Calculated properties

Crystal; Space group; System; Method; Result; experiment
ReTe2; Pnma; -; r2SCAN+D3(BJ); "lattice constant a 5.995 Å; lattice constant b 3.852 Å; lattice constant c 13.12 Å; density 9.681 g/cm³; mean distance to the nearest neighbour 2.670 Å"; ReTe2 (orthorhombic, Pbca): density = 9.712 g/cm³ (calculated from lattice constants)
SiO2; C2/c; -; PBE; "lattice constant a 8.961 Å; lattice constant b 5.019 Å; lattice constant c 8.948 Å; density 2.135 g/cm³; mean distance to the nearest neighbour 1.620 Å; β of the conventional cell 111.7 °"; SiO2 (hexagonal quartz-like): density = 2.65 g/cm³
Fe6PtNi; P4/mmm; (001) plane strained biaxially by +1%; PBEsol; "lattice constant a 3.936 Å; lattice constant c 6.096 Å; density 10.35 g/cm³; mean distance to the nearest neighbour 2.467 Å; shortest distance from Fe to its first shell of neighbours 2.443 Å; longest distance from Fe to its first shell of neighbours 3.048 Å"; -
ordered W0.75Mo0.25S0.5Se1.5; Pm; +1.5% [010] uniaxial strain; PBE+D3(BJ); "lattice constant a 5.605 Å; lattice constant b 3.297 Å; lattice constant c 12.62 Å; density 8.436 g/cm³; mean distance to the nearest neighbour 2.468 Å; shortest distance from W to its first shell of neighbours 2.393 Å"; -
TaCu; C2/m; -0.5% [100] uniaxial strain; PBEsol; "lattice constant a 12.42 Å; lattice constant b 4.154 Å; lattice constant c 6.664 Å; density 13.57 g/cm³; mean distance to the nearest neighbour 2.493 Å; shortest distance from Ta to its first shell of neighbours 2.507 Å"; -
Hf2CN; R-3m; -; PBEsol; "lattice constant a 3.219 Å; lattice constant c 15.77 Å; density 13.49 g/cm³; mean distance to the nearest neighbour 2.271 Å; shortest distance from C to its first shell of neighbours 2.267 Å; longest distance from C to its first shell of neighbours 2.267 Å"; -
α-Si3N4; P31c; -0.5% uniaxial strain along [0001]; PBEsol; "lattice constant a 7.783 Å; lattice constant c 5.607 Å; density 3.168 g/cm³; mean distance to the nearest neighbour 1.730 Å; shortest distance from Si to its first shell of neighbours 1.724 Å; longest distance from Si to its first shell of neighbours 1.751 Å"; unstrained Si3N4 (α, P31c): a = 7.818, c = 5.591 Å (single crystal, X-ray diffraction), density = 3.2 g/cm³ (300 K)
NiCu2Zn; P4/mmm; -0.8% [110] uniaxial strain; PBE; "lattice constant a 3.591 Å; lattice constant c 3.728 Å; density 8.677 g/cm³; mean distance to the nearest neighbour 2.530 Å; shortest distance from Cu to its first shell of neighbours 2.530 Å; longest distance from Cu to its first shell of neighbours 2.588 Å"; unstrained NiCu2Zn (P4/mmm): a = 3.635, c = 3.635 Å (diffraction)
NiAs-type PtSn; P63/mmc; -2% [1-100] uniaxial strain; PBEsol; "lattice constant a 4.078 Å; lattice constant c 5.448 Å; density 13.06 g/cm³; mean distance to the nearest neighbour 2.729 Å; shortest distance from Sn to its first shell of neighbours 2.735 Å; longest distance from Sn to its first shell of neighbours 2.740 Å"; "unstrained PtSn (niggliite, nickeline group, P63/mmc): density = 13.18 g/cm³; unstrained PtSn (P63/mmc): a = 4.103, c = 5.428 Å (diffraction)"
Ti2CoNi3Si6; Amm2; -; PBEsol; "lattice constant a 3.833 Å; lattice constant b 11.05 Å; lattice constant c 7.698 Å; density 5.087 g/cm³; mean distance to the nearest neighbour 2.336 Å; shortest distance from Ni to its first shell of neighbours 2.332 Å"; -
spinel ZnRh2O4; -; -; PBE; "lattice constant a 8.617 Å; density 6.959 g/cm³; mean distance to the nearest neighbour 2.039 Å; shortest distance from Rh to its first shell of neighbours 2.064 Å; longest distance from Rh to its first shell of neighbours 2.064 Å"; a = 8.506 Å (spinel, single crystal, X-ray diffraction)
GeBiSbSe4; I-4m2; -; PBEsol; "lattice constant a 5.710 Å; lattice constant c 11.29 Å; density 6.490 g/cm³; mean distance to the nearest neighbour 2.800 Å"; -
Au2CuSn3; P-3m1; +1% [1-100] uniaxial strain; PBEsol; "lattice constant a 4.293 Å; lattice constant c 16.01 Å; density 10.66 g/cm³; mean distance to the nearest neighbour 2.701 Å; shortest distance from Sn to its first shell of neighbours 2.740 Å; longest distance from Sn to its first shell of neighbours 2.849 Å"; -
Li5TaO5; C2/m; +0.75% [100] uniaxial strain; PBE; "lattice constant a 9.894 Å; lattice constant b 4.011 Å; lattice constant c 5.846 Å; density 4.471 g/cm³; mean distance to the nearest neighbour 1.978 Å; shortest distance from O to its first shell of neighbours 1.959 Å"; -
VMo2N3; P-6m2; -; PBEsol; "lattice constant a 2.799 Å; lattice constant c 16.56 Å; density 8.424 g/cm³; mean distance to the nearest neighbour 2.111 Å; shortest distance from Mo to its first shell of neighbours 2.145 Å; longest distance from Mo to its first shell of neighbours 2.168 Å"; -
Ge2As2Te5; P-3m1; under 1.5 GPa; rev-vdW-DF2; "lattice constant a 4.121 Å; lattice constant c 16.38 Å; density 6.431 g/cm³; mean distance to the nearest neighbour 2.897 Å; shortest distance from As to its first shell of neighbours 2.847 Å; longest distance from As to its first shell of neighbours 3.006 Å"; Ge2As2Te5 (trigonal, P-3m1) at ambient pressure: a = 4.084, c = 17.01 Å, density = 6.3 g/cm³ (X-ray density)
TaNi3; Pmmn; +1.5% uniaxial strain along [001]; PBE; "lattice constant a 4.229 Å; lattice constant b 5.093 Å; lattice constant c 4.621 Å; density 11.91 g/cm³; mean distance to the nearest neighbour 2.543 Å; shortest distance from Ta to its first shell of neighbours 2.551 Å"; TaNi3 (Pmmn): a = 4.24, b = 5.1, c = 4.52 Å (diffraction, on the paper's own axes)
CsW3O9; P6/mmm; under 5 GPa; PBEsol; "lattice constant a 7.354 Å; lattice constant c 3.800 Å; density 7.729 g/cm³; mean distance to the nearest neighbour 2.009 Å; shortest distance from Cs to its first shell of neighbours 3.285 Å; longest distance from Cs to its first shell of neighbours 4.139 Å"; -
Cu2AsCl; P3m1; (0001) plane strained biaxially by +2%; PBEsol; "lattice constant a 3.387 Å; lattice constant c 6.827 Å; density 5.814 g/cm³; mean distance to the nearest neighbour 2.357 Å; shortest distance from Cl to its first shell of neighbours 2.249 Å; longest distance from Cl to its first shell of neighbours 2.478 Å"; -
ordered MgGe0.5Si0.5O3; R3; -; PBEsol; "lattice constant a 4.860 Å; lattice constant c 13.64 Å; density 4.381 g/cm³; mean distance to the nearest neighbour 1.853 Å"; -
Na5F3Cl2; R-3m; under 3 GPa; r²SCAN; "lattice constant a 3.474 Å; lattice constant c 42.13 Å; density 2.748 g/cm³; mean distance to the nearest neighbour 2.397 Å; mean distance from the Na site to its 6 nearest neighbours 2.457 Å"; -
D023 MnPd3; I4/mmm; AFM stacking of FM (001) layers; PBE; "lattice constant a 3.916 Å; lattice constant c 15.73 Å; density 10.30 g/cm³; mean distance to the nearest neighbour 2.769 Å"; MnPd3 (I4/mmm): a = 3.913, c = 15.496 Å (diffraction)
BiSb5Te9; -; sheet, +2% uniaxial strain along a shortest lattice vector; PBE; "lattice constant a 4.416 Å; lattice constant b 22.43 Å; mean distance to the nearest neighbour 3.053 Å; height between the outermost atoms 7.436 Å; shortest distance from Te to its first shell of neighbours 2.991 Å; longest distance from Te to its first shell of neighbours 3.262 Å"; -
ordered HfW0.5Mo0.5N2; C2/m; under 1.5 GPa; r²SCAN; "lattice constant a 12.65 Å; lattice constant b 2.936 Å; lattice constant c 5.088 Å; density 13.29 g/cm³; mean distance to the nearest neighbour 2.214 Å; shortest distance from Hf to its first shell of neighbours 2.240 Å"; -